Simulation summary

According to HSE, the (110) surface of Zn2Ti3O8 [C2/m] (ending in O over O and Zn, from the bulk band edges) has an electron affinity of 3.72 eV. According to r²SCAN+rVV10, a (0001) slab of BiSb3Te6 [R3m, rhombohedral] (outermost layer Te, subsurface Sb, Te and Bi, from the bulk band edges) has an electron affinity of 4.32 eV. According to HSE, the (010) surface of BaIn2Se4 [Fddd] (ending in Se over In, from the bulk band edges) has an electron affinity of 4.15 eV. According to HSE, a (110) slab of Sr2PdO3 [Immm, orthorhombic] (outermost layer O, subsurface Sr2PdO2, from the bulk band edges) has an electron affinity of 4.08 eV. According to r²SCAN, a (11-20) slab of Mg2InSbO6 [R3, rhombohedral] (outermost layer O, subsurface O, O and Mg2InSb, from the bulk band edges) has an electron affinity of 4.95 eV. According to HSE, a (20-1) slab of Y2Si9B36C [Cm, monoclinic] (outermost layer half a layer of Y, subsurface Si3B3C, from the bulk band edges) has an electron affinity of 3.41 eV. At the r²SCAN+rVV10 level, a (100) slab of C10H8CoN8O2 [P-1, triclinic] (outermost layer N, subsurface N and 2 C, from the bulk band edges) shows an electron affinity of 4.84 eV. At the HSE level, a (20-1) slab of C10H10Cl4MnN2 [C2/c, monoclinic] (outermost layer H, subsurface CH, from the bulk band edges) shows an electron affinity of 4.06 eV. At the HSE level, a (101) slab of SnBrCl [Pnma, orthorhombic] (outermost layer 2 Br, subsurface Sn, from the bulk band edges) shows an electron affinity of 3.48 eV. At the r²SCAN level, the (100) surface of alpha-KHF2 [I4/mcm] (ending in half a plane of KH over F, from the bulk band edges) shows an electron affinity of -0.17 eV. According to r²SCAN+rVV10, a (103) slab of Ag3InAl2Se6 [I-4, tetragonal] (outermost layer 3 Ag, subsurface Se, from the bulk band edges) has an electron affinity of 4.51 eV. According to r²SCAN, a (10-10) slab of BaCaCr2O8 [P-3m1, trigonal] (outermost layer O (out of CrO2), subsurface CrO (out of CrO2) and 2 O, from the bulk band edges) has an electron affinity of 5.69 eV. According to HSE, a (001) slab of RuPS [P21/c, monoclinic] (outermost layer P, subsurface S, from the bulk band edges) has an electron affinity of 4.69 eV. At the HSE level, the (001) surface of scheelite-type YVO4 [I41/a] (ending in 2 O over YV, from the bulk band edges) shows an electron affinity of 3.92 eV. At the r²SCAN level, a (010) slab of Ba2In2O5 (barium indate) [Pmm2, orthorhombic] (outermost layer half a layer of InO2, subsurface Ba, from the bulk band edges) shows an electron affinity of 4.52 eV. In the lab, Zn0.8Mg0.2O (P63mc) shows an electron affinity of 3.7 eV (film, UPS and UV-vis Tauc gap). According to r²SCAN, a (11-20) slab of MgZn4O5 [P3m1, trigonal] (outermost layer MgZn4O5, subsurface MgZn4O5, from the bulk band edges) has an electron affinity of 4.43 eV. At the HSE level, a (100) slab of BaSrCu2O4 [Amm2, orthorhombic] (outermost layer SrCuO2, subsurface BaCuO2, from the bulk band edges) shows an electron affinity of 1.62 eV. At the HSE level, a (0001) slab of La5Si3O13 [P63/m, hexagonal] (outermost layer La, subsurface 3 O, from the bulk band edges) shows an electron affinity of 1.74 eV. At the HSE level, the (100) surface of BaSnO2 [P21/c] (ending in Sn over O, from the bulk band edges) shows an electron affinity of 2.30 eV. At the HSE level, a (10-11) slab of Mn2TiO6 [P-31m, trigonal] (outermost layer O, subsurface O and Mn, from the bulk band edges) shows an electron affinity of 5.44 eV. According to HSE, a (101) slab of MgVO3 [Cmcm, orthorhombic] (outermost layer MgVO3, subsurface MgVO3, from the bulk band edges) has an electron affinity of 1.93 eV. According to r²SCAN, a (11-20) slab of ZnAlPSe [R3m, rhombohedral] (outermost layer ZnAlPSe, subsurface ZnAlPSe, from the bulk band edges) has an electron affinity of 3.46 eV. According to r²SCAN, a (110) slab of Cd3ZnS4 [P-43m, cubic] (outermost layer S, subsurface 2 Cd, from the bulk band edges) has an electron affinity of 4.51 eV. At the HSE level, a (110) slab of K2NaNiF6 [I4/mmm, tetragonal] (outermost layer NaNiF4, subsurface F, from the bulk band edges) shows an electron affinity of 4.96 eV. At the r²SCAN level, the (111) surface of La2MgPtO6 [P21/c] (ending in O over 3 O, from the bulk band edges) shows an electron affinity of 3.00 eV. At the r²SCAN level, a (20-1) slab of Sr2Mg(BO3)2 [C2/m, monoclinic] (outermost layer O (out of BO), subsurface B (out of BO) and Sr, from the bulk band edges) shows an electron affinity of 1.56 eV. At the r²SCAN level, a (110) slab of Sc2VO4(AsO4) [I-4m2, tetragonal] (outermost layer 2 O, subsurface ScAs, from the bulk band edges) shows an electron affinity of 4.91 eV. According to r²SCAN+U, the (100) surface of CoB4O7 [Cmcm] (ending in O over B, from the bulk band edges) has an electron affinity of 5.69 eV. At the HSE level, the (110) surface of Ca2ZnGe2O7 [P-421m] (ending in Ca over 2 O, from the bulk band edges) shows an electron affinity of 2.71 eV. According to r²SCAN, a (110) slab of sulvanite Cu3VS4 [P-43m, cubic] (outermost layer half a layer of Cu, subsurface S, from the bulk band edges) has an electron affinity of 3.52 eV. At the HSE level, a (110) slab of K4Mo2O6S2·3H2O [C2/c, monoclinic] (outermost layer H, subsurface O, from the bulk band edges) shows an electron affinity of 2.16 eV. At the HSE level, a (001) slab of Sr2Cu3O5 [Immm, orthorhombic] (outermost layer Cu, subsurface O, from the bulk band edges) shows an electron affinity of 3.41 eV.